Simulation summary

* titanium ruthenium silicide TiRuSi (space group Pnma, orthorhombic), (001)-plane biaxial strain: -4.5%: DFT (LDA) density of states within about 0.4 eV of the Fermi level 0.562 states/eV per atom
* hexagonal FeGe (space group P6/mmm, hexagonal): rMS-RPBEl calculated band gap 0.00 eV [experimental value: band gap 0 eV (hexagonal kagome (CoSn type), metallic, no gap)]
* C₃H₃BrN₂O₃ (space group P2₁/m, monoclinic): HSE06+D3 calculated band gap 4.31 eV
* AgPtAu6 (space group I4/mmm), +2.25% biaxial strain in the (110) plane: DFT (PBEsol) mean in-plane stress, positive in tension 3.658 GPa
* ordered Ga₀.₅Al₀.₅N (space group Cm, monoclinic): HSE06@PBE calculated band gap 4.28 eV
* calcium iron molybdenum oxide Ca₂FeMoO₆ (space group P4/mmm, tetragonal): TASK calculated band gap 0.00 eV
* LTO La₂NiO₄, at 10 gigapascals: DFT (PBEsol) longest distance from O to its first shell of neighbours 2.310 Å, change in volume -5.422 %
* Ga5AlN2Sb4 (space group P3m1): PET-MAD-S 1.6 (machine-learned potential) volume 22.8 Å³/atom
* Ta-Ni-Ga compound TaNi₆Ga (space group P4/mmm, tetragonal): PBEsol+DMFT largest lasting moment of a d shell in the paramagnet 0.037 μB, largest instantaneous moment of a d shell 1.031 μB, mass enhancement of the quasiparticles 1.249
* U-Sn compound USn₃ (space group P4/mmm, tetragonal), (110)-plane biaxial strain: +4.5%: DFT (LDA) (remark: doubtful: the result may have an error that comes from the set-up or the analysis) largest spin moment on one atom 1.792 μB
* uranium nickel phosphide UNiP₂ (space group P4/nmm, tetragonal): DFT (r2SCAN) (remark: doubtful) formation energy -0.93 eV/atom
* uranium cobalt silicide UCo₂Si₂ (space group Fmmm, orthorhombic): r²SCAN-L magnetic moment 0.13 μB/atom
* Ni3Sn-type Mn₃Sn: r²SCAN+rVV10 volume 16.2 Å³/atom [experimental value: volume 15.77 Å³/atom (diffraction)]
* V-Cu compound VCu₇ (space group Fm3̄m, cubic): hybrid DFT (HSE06) elastic constant C44 73.11 GPa, largest spin moment on one atom 2.452 μB, Poisson's ratio (Hill average) 0.333, longitudinal speed of sound in a polycrystal 4.678 km/s, transverse speed of sound in a polycrystal 2.343 km/s, elastic Debye temperature 336.2 K
* C₁₆H₆Cl₂N₄ (space group P2₁/c, monoclinic), at 3 gigapascals: r²SCAN+D4 electron effective mass 1.77 m_e
* lithium indium gallium telluride Li₂InGaTe₄ (space group I4̄2m, tetragonal): DFT (PBEsol) calculated band gap 0.81 eV